Formula & Symmetry & Functional & Density [g/cm³] & Mean distance to the nearest neighbour [Å] & Lattice constant a [Å] & Lattice constant b [Å] & Lattice constant c [Å] & Mean distance from Fe to its 6 nearest neighbours [Å] & observed \\
\hline
FeSb2 & Pnnm & PBE & 8.025 & 2.575 & 5.757 & 6.506 & 3.307 & 2.577 & density 8.16 g/cm³ (loellingite, 298 K), a = 5.833, b = 6.538, c = 3.197 Å (powder X-ray diffraction, on the paper's own axes) \\